Computed values

| Compound | Symmetry | System | Functional | Remark | Calculated VBM–CBM gap [eV] | lab value |
|---|---|---|---|---|---|---|
| MgHf7S12 | C2/m | spin-unpolarized | r²SCAN | - | 0.00 | - |
| SO2 | Aea2 | start: HSE06 | GW (G₀W₀@HSE06) | - | 6.94 | - |
| Ca2BiAlO6 | P21/c | - | HSE06 | - | 3.30 | - |
| Sr11Ta3O18 | C2/c | - | r²SCANh | - | 1.25 | - |
| Sr3PtHfTiO9 | P21/c | - | HSE06 | - | 3.67 | - |
| Mg2Sc2O5 | Cmcm | - | r²SCAN | - | 4.02 | - |
| Ca10(AsO4)6(O2) | P1 | - | r²SCAN+rVV10 | - | 3.06 | - |
| TlAuS2 | Pmmm | - | HSE06 | - | 0.64 | - |
| HfSi2N4 | P-3m1 | - | HSE06 | - | 2.13 | - |
| Cd27Be6Ga2S35 | P1 | - | r²SCANh | - | 1.34 | - |
| Na2Dy8Ge6O24(O2) | P-3 | - | HSE06 | 4f levels left out | 5.12 | - |
| Ni2PtAl2Ge | P4/mmm | - | r²SCAN | - | 0.00 | - |
| HfTe8Cl6 | P-1 | - | r²SCAN+rVV10 | - | 1.03 | - |
| TlBa2NbO6 | Fm-3m | - | HSE06 | - | 3.74 | - |
| K7LiSi8 | Pa-3 | - | HSE06 | - | 2.34 | - |
| Mg2GeO4 | P4122 | - | HSE06 | - | 5.66 | Mg2GeO4 (spinel, Fd-3m): optical gap 5.1 eV (film, spectroscopic ellipsometry) |
| In7Ga5S18 | Cm | - | HSE06 | - | 2.65 | - |
| CsKAl6O4N4 | I-42d | - | HSE06 | - | 5.12 | - |
| Ti7Ge16O45(TeO3) | P1 | - | HSE06 | - | 3.65 | - |
| Mg2SiO4 | Fd-3m | - | HSE06 | - | 7.05 | Mg2SiO4 (forsterite, olivine, Pnma): band gap 8.8 eV (approximate) |
| BaSrAlTaO6 | P4/nmm | - | an optimally tuned hybrid with spin-orbit coupling | - | 5.85 | - |
| Na2CdSnSe4 | I-4 | - | HSE06 | - | 2.26 | - |
| Rb31Ga(BF4)2Br24Cl6 | R3m | - | HSE06 | - | 4.92 | - |
| SnGeI4 | P2/m | start: r²SCAN | GW (G₀W₀@r²SCAN) | - | 2.90 | - |
| Ba3GeO | Pnma | - | HSE06 | - | 0.64 | band gap 0.58 eV (orthorhombic inverse perovskite, ceramic, 300 K, diffuse reflectance) |
| SrAl2C2 | I4/mmm | - | HSE06 | - | 1.22 | - |
| TaNb3Co2Si4 | Pmm2 | - | r²SCAN | - | 0.00 | - |
| Mg14Cd7Zn14GeSe34 | Cm | - | HSEsol | - | 1.39 | - |
| CaSnF6 | P-31c | - | r²SCAN+rVV10 | - | 6.54 | - |
| ZnAl6As4Se4 | F-43m | - | G0W0 with spin-orbit coupling | - | 2.47 | - |
| Li18Cd11Sn9AsHS39 | P1 | - | DD-r²SCANH with spin-orbit coupling | - | 3.46 | - |
| AuVO4 | Imma | - | HSE06 | - | 0.49 | - |